Calculated properties

When a (010)-oriented orthorhombic Th2Ir5B4 surface (space group Fmmm) is calculated with r²SCAN (remark: on the Th2Ir side of (010), next to Ir and Th), the dissociation barrier of adsorbed N2 (r2SCAN) is 0.95 eV and the r2SCAN final-state (FS) energy of N2 split into neighbouring adsorbates is -2.23 eV.
When KGa3Ge (space group I4mm) is calculated with r2SCAN+rVV10, the formation energy per atom is -0.2 eV/atom.
In experiments on Cu2MgSiS4 (orthorhombic, Pmn21), the band gap is 3.2 eV. When tetragonal Cu2MgSiS4 (space group I-42m) is calculated with HSE06, the theoretical bandgap is 3.0 eV.
When the (111) surface of Zr2IrZn (space group P21/m) is calculated with r²SCAN (remark: perhaps lowered by a distortion), the specific surface energy is 1.7 J/m².
We ran the study of adsorption in BEEF-vdW (on RPBE's structures) on the (10-14) surface of ScTaN2 (space group R-3m) (slab: large) and found that its σ_BEEF-vdW(ΔE_ads(O)) is 0.39 eV.
When orthorhombic Gd2ZrO5 (space group Cmcm) is calculated with r²SCAN, the particle elongation (Gibbs–Wulff construction) is 1.07, the Wulff shape flatness is 1.281, the dominant facet family's share of the equilibrium crystal shape (ECS) area is 47 %, the mean surface energy of the equilibrium morphology is 0.94 J/m², the formation energy at a particle size of 5 nm is -3.574 eV/atom and the equilibrium crystal shape (ECS) sphericity Ψ is 0.87.
When tetragonal AgZn2AlSe4 (space group I-4) is calculated with r²SCAN, the volume per atom is 24 Å^3/atom.
When the (01-11) surface of Ti3VGa2N2 (space group P3m1) is calculated with r²SCAN, the specific surface energy is 1.9 J/m².
We ran r²SCAN on orthorhombic MoRu3P2 (space group Pmc21) and found that its magnetic moment is 0.0 μ_B/atom.
We ran HSE06 on monoclinic Cu2MgSiTe3S (space group Cm) and found that its theoretical bandgap is 1.8 eV.
We ran r²SCAN on monoclinic Bi5Se5S2 (space group C2/m) and found that its formation energy per atom is -0.4 eV/atom.
We ran a learned potential (on structures that it relaxed and DFT didn't) on monoclinic Sr2Ti3O8 (space group C2/m) (ion: Cu, by: interstitial, directions: 1) and found that its ML-potential diffusion barrier for interstitial copper along the most favourable path is 0.787 eV.
When orthorhombic ZrGe3 (space group Cmcm) is calculated with r²SCAN, the volume per atom is 18 Å^3/atom.
Experimentally, ThC2 (C2/c) has a work function of 3.5 eV (thermionic emission). When a (111)-oriented monoclinic ThC2 surface is calculated with r2SCAN+rVV10, the vacuum work function is 3.1 eV.
We ran r²SCAN on Heusler Co2MnSi (space group Fm-3m) and found that its theoretical density is 7.66 g/cm³, its E_hull (compound itself excluded from the hull) is -72 meV per atom, its atomisation energy per atom is 4.83 eV/atom and its electronic DOS g(EF) is 0.28 per eV per atom.
When β-Ag2MoO4 is calculated with r²SCAN, the magnetic moment is 0.0 μ_B/atom.
When a (010)-oriented orthorhombic ScMg2 surface (space group Cmcm) is calculated with r²SCAN, the vacuum work function is 3.2 eV.
When NaBa3SbO6 (space group R-3c) is calculated with an estimate of Ce³⁺'s light (r2SCAN+U ΔSCF and a learned potential's force constants, scaled to measurement), the estimated Ce³⁺ 5d→4f emission energy is 2.83 eV.
When a titanium-on-germanium substitution in orthorhombic Ag2GeS3 (space group Cmc21) is calculated with the study of a defect (r2SCAN, against HSE06's band edges), the defect formation energy at mid-gap under the most favorable growth conditions is 0.39 eV and the E_form (lowest-energy defect site, midgap EF, growth conditions favouring the defect) is 0.39 eV.
We ran r²SCAN on a (100)-oriented orthorhombic RbCuO2 surface (space group Cmcm) and found that its specific surface energy is 0.3 J/m².
We ran r2SCAN+rVV10 on PbSn2Te3 (space group P-3m1) and found that its magnetic moment is 0.0 μ_B/atom.
When a (100)-oriented orthorhombic Cu2SiTe2Se surface (space group Imm2) is calculated with r2SCAN+rVV10, the ionization potential is 4.8 eV.
When rhombohedral Sn15ReTe16 (space group R3m) is calculated with HSE06, the theoretical bandgap is 0.0 eV.
We ran r2SCAN+rVV10, against HSE06's band edges on interstitial Cl in CuCd2GaSe4 (space group I-42m) and found that its donor ionisation energy (EC − ED) is 0.96 eV, its acceptor energy level EA measured from the top of the valence band is 1.29 eV and its depth of the deepest CTL from the closest band edge is 0.40 eV.
In the lab, GeO2 (P42/mnm) shows a band gap of 4.68 eV (rutile, 10 K, optical absorption). When rutile GeO2 (space group P42/mnm) is calculated with HSE06, the theoretical bandgap is 3.6 eV.
When cubic Hf3Nb3N (space group Fd-3m) is calculated with r²SCAN, the formation energy per atom is -0.5 eV/atom.
We ran r²SCAN on hexagonal KTe (space group P63/mmc) and found that its formation energy per atom is -1.0 eV/atom.
We ran r2SCANh on monoclinic Sr7MgNb16O32 (space group Cm) and found that its theoretical bandgap is 1.8 eV.
We ran r2SCAN+rVV10 on orthorhombic Au2Sn3 (space group Pnma) and found that its formation energy per atom is -0.1 eV/atom.
We ran r²SCAN on triclinic ordered Mg0.875Zn0.125SbF5 (space group P1) and found that its volume per atom is 14 Å^3/atom.
In experiments on GeS2 (I-42d), the volume is 22.88 Å³/atom (diffraction). When tetragonal GeS2 (space group I-42d) is calculated with r2SCAN+rVV10, the volume per atom is 23 Å^3/atom.
We ran r²SCAN on a (001)-oriented orthorhombic HfMoNi6 surface (space group Pmm2) (NSP calculation) and found that its specific surface energy is 2.4 J/m².